At the PET-MAD-S 1.6 (machine-learned potential) level, GaInB<sub>2</sub>As<sub>4</sub> (#38) (remark: without LO-TO splitting) shows a maximum zone-center phonon frequency (no LO-TO splitting) of 602 1/cm. According to HSE06, zincite (zinc(II) oxide) (+0.8% (10-10) biaxial strain) has a calculated minimum direct band gap of 2.294 eV. Experiment gives unstrained ZnO (wurtzite, P63mc) a band gap of 3.4 eV (300 K). At the HSEsol level, RhNi2Sn (P4/mmm) (remark: without LO-TO splitting) shows a maximum zone-center phonon frequency (no LO-TO splitting) of 265 1/cm. At the mTASK level, FrCs₂I₂Br (Cm) shows a calculated energy band gap of 7.68 eV. According to PET-MAD-S 1.6 (machine-learned potential), CuPtMg<sub>2</sub> (#225) has a volume per atom of 15.3 Å³/atom. At the PBEsol level, Cd3WN4 (I-42m) shows a bulk modulus B of 132 GPa. According to r²SCAN, Hg<sub>2</sub>GeTe<sub>4</sub> (#82) (+3.38% shear, axes [001] and [100]) has a strain energy per atom of 2.132 meV per atom and a τ<sub>shear</sub> of 0.603 GPa. According to rMS-RPBEl, Al4Se3SCl4 (P1) (remark: doubtful: it includes the strain energy of another functional's geometry) has a formation energy referenced to the C2/m phases of AlSCl and AlSeCl of 0.949 meV per atom. According to HISS, Al<sub>5</sub>Ga<sub>2</sub>P<sub>4</sub>As<sub>3</sub> (#160) has a calculated energy band gap of 2.11 eV. According to HSE12s, AgPdSc (#63) (+4.5% shear, axes [010] and [100]) has a density of states N(E) averaged over approximately E<sub>F</sub> ± 0.2 eV of 0.355 states/eV per atom, a strain energy per atom of 5.952 meV per atom and a τ<sub>shear</sub> of 2.457 GPa. According to r²SCAN, HfLu<sub>2</sub>C<sub>2</sub> (#71) has a unit-cell edge length a of 3.349 angstrom, a lattice parameter b of 4.894 angstrom, a c lattice constant of 10.21 angstrom, a ρ of 10.96 g/cc, an average nearest-neighbor distance of 2.342 angstrom and an average distance d<sub>avg</sub> from Lu to the 4 nearest atoms of 2.424 angstrom. According to r2SCAN-L, Bi<sub>2</sub>SnPd (#65) has a volume per atom of 27.9 Å³/atom. According to PBEsol, Ni<sub>2</sub>LaB<sub>2</sub> (#15) (remark: without LO-TO splitting) has a maximum zone-center phonon frequency (no LO-TO splitting) of 747 1/cm. According to AM05, LiTiIrSn (F-43m) has an elastic constant C<sub>44</sub> of 102.8 GPa, a Hill-averaged Poisson ratio of 0.294, a longitudinal wave velocity of the polycrystalline aggregate of 5.087 km s⁻¹, a speed of sound (shear waves, polycrystal) of 2.747 km s⁻¹ and an elastic-constant Debye temperature T<sub>D</sub> of 368.7 K. According to LDA, ZnY<sub>2</sub>GeN<sub>4</sub> (#82) has an elastic constant C<sub>13</sub> of 134.1 GPa, an elastic constant C<sub>33</sub> of 142.7 GPa, an elastic constant C<sub>44</sub> of 70.64 GPa, a Hill-averaged Poisson ratio of 0.385, a longitudinal wave velocity of the polycrystalline aggregate of 5.872 km s⁻¹ and a speed of sound (shear waves, polycrystal) of 2.539 km s⁻¹. According to SCAN+rVV10, strontium zincate (#166) (pressurized to 3 GPa) has a calculated energy band gap of 2.77 eV. Measurements on SrZnO2 (Pnma) find a band gap of 3.95 eV (nanostructure, optical absorption edge). According to PET-OMAD-S (machine-learned potential), Ba2SrAl2As4 (C2/m) has a bulk modulus B of 39 GPa. According to SOGGA, FeSeS (Pmn21) (+2.25% shear strain between [010] and [001]) has a strain energy per atom of 3.377 meV per atom and a τ<sub>shear</sub> of 3.376 GPa. According to SOGGA, Ba4Pd2CuAuP4 (Imm2) has a ΔE<sub>f</sub> of -0.90 eV atom⁻¹. According to SevenNet-l3i5 (machine-learned potential), tantalum tetraboride (#194) has an elastic constant C<sub>44</sub> of 93.41 GPa, a Hill-averaged Poisson ratio of 0.289, a longitudinal wave velocity of the polycrystalline aggregate of 7.447 km s⁻¹, a speed of sound (shear waves, polycrystal) of 4.054 km s⁻¹ and an elastic-constant Debye temperature T<sub>D</sub> of 648.3 K. At the HSE06 level, PbGaV<sub>4</sub> (#123) (remark: without LO-TO splitting) shows a maximum zone-center phonon frequency (no LO-TO splitting) of 357 1/cm. According to HSE06, InGeSb<sub>2</sub> (#166) (in the unit cell of InSnSb<sub>2</sub>) has a calculated energy band gap of 0.00 eV. According to PBEsol, LuCaNO (#51) has a CBM effective mass of 0.34 m₀. According to r²SCAN, InFeB2O6 (R-3) (remark: not the ground state) has a hole effective mass (harmonic mean over directions) of 1.748 m₀ and a highest spin moment of any atom of 4.134 Bohr magnetons. At the r²SCAN level, TiLa<sub>2</sub>MgO<sub>6</sub> (#12) (uniaxial strain ε = +1.2% along [001]) shows a unit-cell edge length a of 9.638 angstrom, a lattice parameter b of 5.523 angstrom, a c lattice constant of 5.660 angstrom, a ρ of 6.061 g/cc, an average nearest-neighbor distance of 2.056 angstrom and a shortest Ti–X distance (X in the first shell) of 1.960 angstrom. According to rMS-RPBEl, zirconium monotelluride (#187) has a density of states N(E) averaged over approximately E<sub>F</sub> ± 0.4 eV of 0.244 states/eV per atom. According to HSE06, AlIn<sub>4</sub>P<sub>2</sub>N<sub>3</sub> (#44) (remark: doubtful: it includes the strain energy of another functional's geometry) has a ΔE<sub>f</sub> of -0.11 eV atom⁻¹. According to HISS, AlCuBe<sub>2</sub>Te<sub>4</sub> (#121) has a frequency of the lowest Γ-point optical mode (negative values denote imaginary frequencies) of 81.40 1/cm. At the HSE06 level, ZnCdMg<sub>2</sub>S<sub>4</sub> (#38) shows a ΔE<sub>f</sub> of -1.18 eV atom⁻¹. According to LDA, ZrMn<sub>2</sub>CdO<sub>6</sub> (#146) has a net magnetization of 0.80 Bohr magnetons per atom. According to HSE06, Ir<sub>3</sub>Nb (#221) has a volume per atom of 14.6 Å³/atom. When Ir3Nb (Pm-3m) is measured, the volume is 14.75 Å³/atom (diffraction). According to r²SCAN, PdNiFe<sub>2</sub> (#65) has a frequency of the lowest Γ-point optical mode (negative values denote imaginary frequencies) of 115.7 1/cm.